Formula; Space group; Case; experiment; Method; Remark; Result
rhenium ditelluride(001); Pa-3; 13.1 Å thick layer; -; GGA-PBEsol; -; work function 4.65 eV
K1 Na1 Te1(001); Pnma; 18.7 Å thick layer; -; PBE+D4; -; EA 1.81 eV
Ge1 Si3; P3m1; arsenic substitutional on silicon (As_Si) (site 5 of 9), sublattice concentration 1/27; -; GGA-PBEsol; doubtful; "total spin magnetic moment of the cell 0.000 Bohr magnetons; maximum spin magnetic moment on a single atom 0.000 Bohr magnetons"
Cd4 Mg1 S3 Se3 Zn1; Pm; -; -; MACE-MPA-0 (machine-learned potential); -; "isotropic shear modulus μ (Hill approximation) 15.86 GPa; Young's modulus E in the Hill approximation 42.77 GPa; max. Γ phonon freq. (computed cell) 311.5 cm^-1; ΔH_mix relative to MgCd4ZnSe6 (Pm) and MgCd4ZnS6 (Pm) 6.501 meV per atom; isotropic Poisson ratio (VRH) 0.349; polycrystalline longitudinal sound velocity 3.873 km s⁻¹"
C1 Ge1 Si4(11-20); P3m1; 3.6 Å thick layer; -; GGA-PBE; -; EA 4.41 eV
Hf1 S1 Se1; P3m1; chlorine substitutional on sulfur (Cl_S), sublattice concentration 1/9; -; GGA-PBE; -; "calculated largest gap near EF 0.670 eV; calculated E_gap (HOMO-LUMO) 0.000 eV"
La1 Nb1 O8 Si2(100); I-4m2; 3.4 Å thick layer; -; GGA-PBEsol; -; "mean nearest-neighbour distance 1.727 Å; separation of the film's two opposite outermost atomic planes 2.599 Å; shortest interatomic contact 1.611 Å"
Al2 As4 Ga2 In1 P1; Cm; -; -; PET-OMAD-S (machine-learned potential); -; mean atomic volume 23.2 Å³ per atom
C; R-3m; sheet, 5 layers; C (graphene, P63/mmc): work function 4.34 eV (monolayer, film); HSE; doubtful; work function 4.35 eV
nickel monosilicide(100); Pmmn; 4.4 Å thick layer; NiSi (Pnma): work function 4.82 eV; r2SCAN+rVV10; -; work function 4.73 eV
Ca1 Cl1 P1 Sr1; P4/mmm; -; -; MACE-MPA-0+D3(BJ) (machine-learned potential); -; formation enthalpy -1.74 eV atom⁻¹
Sn2Ge5Si; P3m1; neutral Ge-on-Si antisite, 32-atom cell, from the pure elements; -; GGA-PBE; doubtful: it includes the strain energy of another functional's geometry; energy of formation -0.09 eV